| Crystal | Space group | Case | Theory | Calculated band gap [eV] | experiment |
|---|---|---|---|---|---|
| hexagonal TiIrGe | P$\bar{6}$m2 | - | HSE06 | 0.0 | TiIrGe (Pnma): band gap 0 eV (a metal, no gap) |
| tetragonal RbBe$_{4}$As$_{3}$ | P4/mmm | cell parameters taken from CsBe$_{4}$As$_{3}$ | AM05 | 0.4 | - |
| rhombohedral Sc$_{3}$IrO$_{6}$ | R$\bar{3}$ | - | HSE06 | 3.9 | - |
| Cu2ZnSnS4 | I-4 | -3.6% uniaxial strain along [110] | revM06 | 3.1 | - |
| C14 TiCr$_{2}$ | - | -1.5% isotropic strain within the (10$\bar{1}$0) plane | LDA | 0.0 | - |
| CoAg | P4/nmm | on the lattice of CoPt | HSE06 | 0.0 | - |
| monoclinic C$_{10}$H$_{10}$Br$_{6}$IN$_{2}$P | C2/m | - | SOGGA | 0.5 | - |
| tetragonal Tl$_{5}$Sn$_{3}$ | P4/mmm | - | WC | 0.0 | - |